Relaxed structures from a DFT study of CdTe (F-43m) with As on 3.12% of the Te sites (4.5×10²⁰ cm⁻³); periodic array of neutral dopants, at the undoped r2SCAN+rVV10 lattice

They can include metastable forms, forms that only their symmetry keeps from distorting, and reference structures, such as a clean host or a free molecule. Many lattices were held, and may come from another functional.

A doped cell (1 As, 32 Cd and 31 Te atoms), relaxed in r2SCAN on the undoped crystal's lattice:
64
Lattice="13.0339 0 0 0 13.0339 0 0 0 13.0339" pbc="T T T"
Te 1.631 1.63 1.629
Te 8.149 1.631 1.627
Te 4.886 4.886 1.627
Te 11.41 4.886 1.63
Te 1.632 8.149 1.628
Te 8.147 8.147 1.629
Te 4.886 11.41 1.63
Te 11.41 11.41 1.626
Cd 3.258 0.004 3.279
Cd 9.789 0.01 3.269
Cd 0.003 3.257 3.279
Cd 6.51 3.252 3.267
Cd 3.253 6.508 3.268
Cd 9.78 6.516 3.261
Cd 0.01 9.789 3.269
Cd 6.516 9.78 3.261
Te 11.432 1.61 4.913
Te 4.866 1.652 4.91
Te 1.652 4.865 4.911
Te 8.149 4.885 4.891
Te 4.886 8.149 4.891
Te 11.41 8.148 4.89
Te 1.61 11.432 4.913
Te 8.147 11.41 4.891
Cd 6.497 0.003 6.519
Cd 9.798 3.257 6.519
Cd 0.003 6.498 6.518
Cd 6.509 6.509 6.524
Cd 3.257 9.798 6.519
Cd 9.791 9.791 6.525
Cd 3.129 3.127 6.649
Cd 0.142 0.142 6.653
As 1.636 1.637 8.14
Te 8.147 1.63 8.146
Te 4.866 4.866 8.124
Te 1.631 8.147 8.146
Te 8.149 8.149 8.145
Te 11.434 11.433 8.123
Te 11.432 4.864 8.166
Te 4.864 11.431 8.167
Cd 3.124 0.142 9.634
Cd 0.143 3.125 9.635
Cd 9.799 0.005 9.772
Cd 6.497 3.257 9.773
Cd 3.258 6.498 9.773
Cd 9.789 6.507 9.766
Cd 0.004 9.798 9.773
Cd 6.508 9.789 9.766
Te 4.864 1.609 11.379
Te 11.434 1.654 11.377
Te 1.611 4.865 11.379
Te 8.147 4.886 11.4
Te 4.886 8.147 11.4
Te 11.41 8.149 11.4
Te 1.654 11.434 11.376
Te 8.149 11.411 11.4
Cd 0.004 0.004 13.011
Cd 6.507 0.009 13.022
Cd 3.257 3.257 13.012
Cd 9.791 3.252 13.02
Cd 0.01 6.507 13.022
Cd 6.516 6.515 13.03
Cd 3.252 9.79 13.02
Cd 9.779 9.779 13.031
